compound	symmetry	case	functional	remark	result	experiment
rock-salt ZrS	Fm-3m	-	DFT-PBEsol	-	bulk modulus B$_0$ 149 GPa	-
Ge$_5$Si$_9$	Imm2	shear strain of +2.25% between the [100] and [001] directions	DFT (LDA)	-	calculated smallest direct gap 0.182 eV	-
CoFe	Pm-3m	-	MEAM (force field)	doubtful: the cells may differ in a second way, such as a distortion that only some of them made, so their differences needn't come from the stated change	atomic volume 11.7 Å³ per atom	volume 11.66 Å³/atom (diffraction)
CdZnCl$_4$	I-4	ε$_{biax}$ = -1.5% in the (100) plane	PET-MAD-S 1.6 (machine-learned potential)	-	strain-induced change in total energy 0.551 meV atom⁻¹; average of the two in-plane principal stresses (tension taken as positive) -0.221 GPa	-
sphalerite (zinc sulphide)	-	-	DFT-r2SCAN	-	atomic volume 19.4 Å³ per atom	volume 20.51 Å³/atom (diffraction)
GeSi2O6	C222	at 3 GPa	HSE06@PBE	-	calculated smallest direct gap 6.731 eV	-
Pb$_2$Bi$_2$Se$_5$	P-3m1	-	r2SCAN+rVV10	doubtful: it includes the strain energy of another functional's geometry	ΔH$_f$ -0.55 eV per atom	-
SrMn4Cu5Zn2	P4/mbm	-	DFT-PBE	-	atomic volume 15.6 Å³ per atom	-